AuCu₅ (space group C2/m), fixed Cu₅In cell / r²SCAN (remark: without LO-TO splitting) / ω_max(Γ): 212 1/cm
AgCoZr₄ (space group P4/mmm) / r²SCAN (remark: without LO-TO splitting) / ω_max(Γ): 225 1/cm
AgAlNi₂O₄ (space group I4̄2m), -1.2% biaxial strain parallel to (110) / r²SCAN (remark: doubtful: the cells may differ in a second way, such as a distortion that only some of them made, so their differences needn't come from the stated change; without LO-TO splitting) / ω_max(Γ): 719 1/cm
AuInPdTi (space group F4̄3m) / PBEsol (remark: without LO-TO splitting) / ω_max(Γ): 172 1/cm
α-germanium telluride, under uniaxial strain of +1% in the [11̄00] direction / r²SCAN (remark: without LO-TO splitting) / ω_max(Γ): 155 1/cm [observed: unstrained GeTe (rhombohedral, R3m): highest zone-centre phonon 122 cm⁻¹ (A1 mode, Raman)]
CsHg₂RbS₄Tl₂ (space group P2), +1% equibiaxial strain in (001), other strain components zero / PBEsol (remark: without LO-TO splitting) / ω_max(Γ): 352 1/cm
Al₂AsIn₂PSb₂ (space group Fmm2) / HSEsol (remark: without LO-TO splitting) / ω_max(Γ): 376 1/cm
HgMgSe₂ (space group P4̄m2), +1.2% biaxial strain parallel to (001) / HSE06 (remark: without LO-TO splitting) / ω_max(Γ): 274 1/cm
Fe5Ga (space group C2/m), +2.4% uniaxial strain along [010] / r²SCAN (remark: without LO-TO splitting) / ω_max(Γ): 316 1/cm
InY₄Zn (space group P4/mmm) / PBEsol (remark: without LO-TO splitting) / ω_max(Γ): 150 1/cm
PdSnZr (space group P6₃/mmc) / PET-OMAD-S (machine-learned potential) (remark: without LO-TO splitting) / ω_max(Γ): 224 1/cm
PdPtScZn (space group F4̄3m) / HSE06 (remark: without LO-TO splitting) / ω_max(Γ): 239 1/cm
Hf₅O₆Zr (space group P6̄), [11̄00]–[0001] shear strain: +4.5% / r²SCAN (remark: without LO-TO splitting) / ω_max(Γ): 560 1/cm
HfNb2AlC4 (space group Pmmm) / PBEsol (remark: without LO-TO splitting) / ω_max(Γ): 696 1/cm
Ag₂GeTe₄Zn (space group I4̄2m) / MACE-MPA-0 (machine-learned potential) (remark: without LO-TO splitting) / ω_max(Γ): 188 1/cm
Cs2AgBiCl6 double perovskite (space group Fm-3m), -2.4% biaxial strain in the (001) plane, other dimensions held / r²SCAN (remark: without LO-TO splitting) / ω_max(Γ): 299 1/cm [observed: unstrained Cs2AgBiCl6 (Fm-3m): highest zone-centre phonon 280 cm⁻¹ (single crystal, Raman spectroscopy at 532 nm)]